DFT results

CdCu2SiTe2Se2 (Fmm2)
functional: r2SCAN+rVV10
band gap pressure coefficient: 44.6 meV/GPa
theoretical ∂Eg/∂(ln V): -2.78 eV
theoretical volume deformation potential of the minimum direct band gap: -2.78 eV
hydrostatic bulk modulus: 62.2 GPa

CsVO5Se (P2_1)
functional: r2SCAN
band gap pressure coefficient: 10.1 meV/GPa
theoretical ∂Eg/∂(ln V): -0.27 eV
theoretical volume deformation potential of the minimum direct band gap: -0.15 eV
hydrostatic bulk modulus: 26.9 GPa

niobium mononitride (I4_1md)
functional: r2SCAN
band gap pressure coefficient: -3.8 meV/GPa
theoretical ∂Eg/∂(ln V): 1.27 eV
theoretical volume deformation potential of the minimum direct band gap: -0.58 eV
hydrostatic bulk modulus: 331 GPa
lab value: NbN (hexagonal epsilon-NbN, P63/mmc): bulk modulus = 373.3 GPa (ceramic, 300 K, ultrasonic interferometry)

Al2Ga2GeO8 (C2/m)
functional: r2SCAN
band gap pressure coefficient: 48.2 meV/GPa
theoretical ∂Eg/∂(ln V): -8.29 eV
theoretical volume deformation potential of the minimum direct band gap: -8.55 eV
hydrostatic bulk modulus: 172 GPa

magnesium indium rhodium oxide (MgInRhO4) (P4_122)
functional: r2SCAN
band gap pressure coefficient: 16.2 meV/GPa
theoretical ∂Eg/∂(ln V): -2.86 eV
theoretical volume deformation potential of the minimum direct band gap: -2.53 eV
hydrostatic bulk modulus: 177 GPa

zinc orthotitanate (Fd-3m)
functional: r2SCAN
band gap pressure coefficient: 9.2 meV/GPa
theoretical ∂Eg/∂(ln V): -1.70 eV
theoretical volume deformation potential of the minimum direct band gap: -0.97 eV
hydrostatic bulk modulus: 185 GPa
lab value: Zn2TiO4 (alloy, Fd-3m): bulk modulus = 162 GPa (synchrotron XRD in a diamond-anvil cell)

CoPbHBP2O9 (P-1)
functional: r2SCAN+U
band gap pressure coefficient: -7.1 meV/GPa
theoretical ∂Eg/∂(ln V): 0.49 eV
theoretical volume deformation potential of the minimum direct band gap: 0.49 eV
logarithmic derivative of the magnetic moment with respect to volume: 0.01
hydrostatic bulk modulus: 68.9 GPa

strontium ruthenium oxide (Sr2RuO5) (Pnma)
functional: r2SCAN
band gap pressure coefficient: -4.5 meV/GPa
theoretical ∂Eg/∂(ln V): 0.44 eV
theoretical volume deformation potential of the minimum direct band gap: 0.33 eV
logarithmic derivative of the magnetic moment with respect to volume: 0.19
hydrostatic bulk modulus: 99.0 GPa

CrAg3O4F (P-43m)
functional: r2SCAN
band gap pressure coefficient: -35.3 meV/GPa
theoretical ∂Eg/∂(ln V): 2.71 eV
theoretical volume deformation potential of the minimum direct band gap: 2.68 eV
hydrostatic bulk modulus: 76.6 GPa

LaZnSbO (R-3m)
functional: r2SCAN
band gap pressure coefficient: -3.7 meV/GPa
theoretical ∂Eg/∂(ln V): 0.26 eV
theoretical volume deformation potential of the minimum direct band gap: 0.02 eV
hydrostatic bulk modulus: 71.3 GPa

sodium zinc sulfide (Na6ZnS4) (P6_3mc)
functional: r2SCAN
band gap pressure coefficient: 59.1 meV/GPa
theoretical ∂Eg/∂(ln V): -2.02 eV
theoretical volume deformation potential of the minimum direct band gap: -2.02 eV
hydrostatic bulk modulus: 34.1 GPa

Ga2SeO6 (P4_2/mnm)
functional: r2SCAN
band gap pressure coefficient: 45.1 meV/GPa
theoretical ∂Eg/∂(ln V): -9.56 eV
theoretical volume deformation potential of the minimum direct band gap: -9.56 eV
hydrostatic bulk modulus: 212 GPa

C32H28N4NiO8 (P-1)
functional: r2SCAN+rVV10
band gap pressure coefficient: -76.0 meV/GPa
theoretical ∂Eg/∂(ln V): 0.95 eV
theoretical volume deformation potential of the minimum direct band gap: 0.82 eV
hydrostatic bulk modulus: 12.4 GPa

scandium indium sulfide (ScInS3) (P2_1/m)
functional: r2SCAN+rVV10
band gap pressure coefficient: -183 meV/GPa
theoretical ∂Eg/∂(ln V): 5.20 eV
hydrostatic bulk modulus: 28.4 GPa

barium manganese vanadium oxide (BaMnV2O8) (P-3)
functional: r2SCAN+U
band gap pressure coefficient: 51.9 meV/GPa
theoretical ∂Eg/∂(ln V): -2.04 eV
theoretical volume deformation potential of the minimum direct band gap: -1.56 eV
logarithmic derivative of the magnetic moment with respect to volume: -0.03
hydrostatic bulk modulus: 39.3 GPa

V4Si4O13 (P-1)
functional: r2SCAN+U
band gap pressure coefficient: -4.7 meV/GPa
theoretical ∂Eg/∂(ln V): 0.59 eV
theoretical volume deformation potential of the minimum direct band gap: 0.31 eV
logarithmic derivative of the magnetic moment with respect to volume: 0.12
hydrostatic bulk modulus: 125 GPa